Simulation summary

Crystal, Symmetry, System, experiment, Functional, Remark, Result
AlCuPt, F-43m, -, -, rSCAN, -, calculated VBM–CBM gap 0.00 eV
InBBi2, R3m, lattice parameters set to InBSb2 values, -, PBEsol, -, density of states N(E) averaged over approximately E_F ± 0.2 eV 0.281 states/eV per atom; average band velocity magnitude at E_F 5.217 10⁵ m/s
rutile-type ferrous fluoride, -, -1% isotropic strain within the (001) plane, unstrained FeF2 (P42/mnm): volume = 12.16 Å³/atom (diffraction), PBE, doubtful: it relaxed to a cell whose proportions differ from the given one's by over 8%, cell volume per atom 12.4 A^3/atom
LaAlO3, R3, -, "La2Al2O6 (R-3c): formation enthalpy = -3588 kJ/mol, or -3.7185 eV/atom (298 K)", SevenNet-0 (machine-learned potential), -, E_form -3.01 eV atom⁻¹
Mn3TlAuO8, Cm, -, -, PBE, -, density of states N(E) averaged over approximately E_F ± 0.4 eV 0.232 states/eV per atom; spin polarisation of the electronic states near the Fermi level 0.66 %; largest single-site spin moment (m_max) 2.355 Bohr magnetons
CoTiSi4, Amm2, -, -, PET-OMat-S (machine-learned potential), -, bulk modulus 130 GPa
SnAl, P-6m2, "ε_[0001] = -4.5%, uniaxial", -, WC, -, density of states N(E) averaged over approximately E_F ± 0.2 eV 0.394 states/eV per atom
W3TaN4, Pmm2, -, -, PBEsol, -, calculated VBM–CBM gap 0.00 eV